Simulation summary

Experiment gives unstrained NTi (cubic, Fm-3m) a shear modulus of 192 GPa. Experiment gives unstrained NTi (rock-salt, Fm-3m) a Young's modulus of 466 GPa. At the PBEsol level, NTi (keeping the ZrN lattice) shows a DOS near E<sub>F</sub> (about ±0.2 eV) of 0.575 states/eV per atom, a Fermi-surface average of v<sub>F</sub> of 5.564 10⁵ m/s, a G<sub>VRH</sub> of 86.14 GPa, a VRH Young's modulus of 194.7 GPa, an elastic stiffness c11 of 151.0 GPa and an elastic stiffness c12 of 56.16 GPa.

At the SevenNet-l3i5 (machine-learned potential) level, Mg5S4Te (I4/m) shows a formation energy per atom of -1.2 eV atom⁻¹.

At the PBEsol level, ordered Ta<sub>0.5</sub>Nb<sub>0.5</sub>Co<sub>2</sub> (F-43m) (ferromagnetic configuration) shows a DOS near E<sub>F</sub> (about ±0.2 eV) of 1.538 states/eV per atom, a max. atomic spin moment m<sub>s</sub> of 0.002 μ_B and a near-E<sub>F</sub> spin polarization of -1.12 %.

At the PBE+U level, Mn<sub>2</sub>O<sub>14</sub>Pr<sub>3</sub>Sb<sub>3</sub> (R-3m) shows a formation energy per atom of -2.7 eV atom⁻¹.

According to GW (G0W0@PBE), ordered AlSe<sub>0.5</sub>S<sub>0.5</sub> (P-6m2) (+1.6% (0001) biaxial strain) has a calculated band gap of 2.1 eV.

According to PBE, HfSe<sub>4</sub>Ta (C2/m) has a DOS near E<sub>F</sub> (about ±0.2 eV) of 0.339 states/eV per atom.

According to spline MEAM (force field), Ta (Im-3m) (+4.5% (110) biaxial strain, out-of-plane dimension fixed) has an elastic strain energy of 95.50 meV atom⁻¹ and an average of the two in-plane principal stresses (tension taken as positive) of 15.96 GPa.

In the lab, MoN (phase not stated) shows a formation enthalpy of -70 kJ/mol. According to r²SCAN, MoN (P6<sub>3</sub>/mmc) has a formation energy per atom of -0.5 eV atom⁻¹.

According to PBEsol, Ge<sub>2</sub>Ni<sub>3</sub>PdSi<sub>2</sub> (Pm) (pressurized to 7.5 GPa) has a DOS near E<sub>F</sub> (about ±0.2 eV) of 0.274 states/eV per atom.

According to HSE06, C<sub>2</sub>SiZr (P3m1) (P3m1 site ordering, fraction of unlike pairs = 12%) (remark: doubtful: it includes the strain energy of another functional's geometry) has a ΔE relative to the P63mc configuration of -72.01 meV atom⁻¹.

At the SevenNet-0 (machine-learned potential) level, HfO<sub>9</sub>Sr<sub>3</sub>Ti<sub>2</sub> (P4/mmm) (-2.4% strain applied along the [001] axis) shows an elastic strain energy of 6.862 meV atom⁻¹ and a uniaxial stress σ (positive in tension) of -7.322 GPa.

According to r²SCAN, BaCaHfO<sub>6</sub>Zr (I-4) (+1% (100) biaxial strain) has an elastic strain energy of 2.670 meV atom⁻¹ and an average of the two in-plane principal stresses (tension taken as positive) of 3.308 GPa.

At the optB88-vdW level, InAl5N5Sb (P3m1) shows a DOS near E<sub>F</sub> (about ±0.4 eV) of 0.127 states/eV per atom.

At the SevenNet-0 (machine-learned potential) level, ordered Ta<sub>0.5</sub>Nb<sub>0.5</sub>C (P-6) (-1.5% (0001) biaxial strain) shows a mean atomic volume of 12 Å³ per atom.

According to PBEsol, ordered W<sub>0.6</sub>Mo<sub>0.4</sub> (Fmmm) has an a of 3.145 angstrom, a cell parameter along the b axis of 4.452 angstrom, a unit-cell parameter c of 22.25 angstrom, a density of 15.85 g cm⁻³, a mean nearest-neighbor separation of 2.718 angstrom and a shortest Mo–neighbor distance in the first coordination shell of 2.712 angstrom.

At the PET-OMat-S (machine-learned potential) level, Li8HfO6 (R-3) shows a mean atomic volume of 9 Å³ per atom.

At the SevenNet-0 (machine-learned potential) level, FeLaS<sub>3</sub> (Pm-3m) shows a mean atomic volume of 18 Å³ per atom.

At the PBEsol level, In<sub>2</sub>LaO<sub>6</sub>Sb (P-3m1) (pressurized to 3 GPa) shows a mean atomic volume of 15 Å³ per atom.

As measured, unstrained Ca2N2Zn (crystalline Ca2N2Zn, I4/mmm) has a smallest direct gap of 1.9 eV (powder). At the PBE level, Ca<sub>2</sub>N<sub>2</sub>Zn (I4/mmm) (+2.4% (001) biaxial strain) shows a calculated lowest direct band-gap energy E<sub>dir</sub> of 1.055 eV.

At the optB88-vdW level, Co<sub>5</sub>Rh (Pmm2) (remark: doubtful: it includes the strain energy of another functional's geometry) shows a formation energy per atom of 0.0 eV atom⁻¹.

Experimentally, O2Si (P3221) has a band gap of 9.0 eV (quartz, approximate). According to WC, α-quartz O<sub>2</sub>Si has a calculated band gap of 5.8 eV.

According to PBEsol, CaO<sub>6</sub>Sn<sub>2</sub>Sr (Fm-3m) has a G<sub>VRH</sub> of 91.71 GPa, a VRH Young's modulus of 231.1 GPa, a total energy with respect to the P4/mmm structure of 1.15 meV atom⁻¹, a Poisson's ratio ν<sub>H</sub> in the Hill approximation of 0.260 and a polycrystalline longitudinal elastic wave velocity v<sub>l</sub> of 6.974 km/s.

At the PET-OMat-S (machine-learned potential) level, NiPdSi<sub>2</sub> (Pmm2) (remark: doubtful; without LO-TO splitting) shows a top zone-centre optical mode of 393 cm-1.

At the PET-MAD-S 1.6 (machine-learned potential) level, Mo6AlSn (Pm-3) shows a polycrystalline longitudinal elastic wave velocity v<sub>l</sub> of 6.082 km/s, a speed of sound (shear waves, polycrystal) of 3.533 km/s and a Debye characteristic temperature from elastic data of 464.2 K.

According to RPBE, AlO<sub>6</sub>RuSb<sub>2</sub> (C2/m) (pressurized to 12 GPa) has a magnetic moment of 0.1 μB/atom.

According to PBE, AgAu<sub>7</sub> (Pmmm) (-0.75% strain applied along the [001] axis) has a mean atomic volume of 18 Å³ per atom.

According to PBE, Hf2ZrTiO8 (Pmm2) has a longest Ti–neighbour distance in the first coordination sphere of 1.990 angstrom.

At the PET-OMAD-S (machine-learned potential) level, Mo<sub>4</sub>Si<sub>10</sub>V (I4/mmm) (+1.6% strain applied along the [001] axis) shows a mean atomic volume of 13 Å³ per atom.

At the rSCAN level, TaReSe4 (P-6m2) (under 1.5 GPa pressure) shows a DOS near E<sub>F</sub> (about ±0.2 eV) of 0.728 states/eV per atom.

At the PET-OMAD-S (machine-learned potential) level, CdSnTe<sub>2</sub> (P4/mmm) shows a frequency of the lowest Γ-point optical mode (negative values denote imaginary frequencies) of 28.51 cm-1.

According to CHGNet 0.3.0+D3(BJ) (machine-learned potential), ClInLiP (R3m) has a mean atomic volume of 21 Å³ per atom.

Experimentally, BP (F-43m) has a volume of 11.68 Å³/atom (diffraction). At the rev-vdW-DF2 level, BP (R3m) shows a mean atomic volume of 16 Å³ per atom.